DFT (PBE) gives manganous fluoride (MnF₂) (space group #227) a formation energy of -2.23 eV per atom. Measurements on MnF2 (P42/mnm) find a formation enthalpy of -803 kJ/mol (298 K).

an estimate of Ce³⁺'s light (PBEsol ΔSCF and a learned potential's force constants) gives LaBiO₂Cl₂ (space group #51) an estimated Stokes shift of Ce³⁺ of 0.61 eV and an estimated width of each of Ce³⁺'s two emission bands at 300 K of 308 meV.

r2SCAN+rVV10 gives TlGaAlF7 (space group C2/m) a formation energy of -3.14 eV per atom.

r2SCAN meta-GGA gives dimolybdenum nitride (Mo₂N) (space group #162) a magnetic moment of 0.00 μB per atom.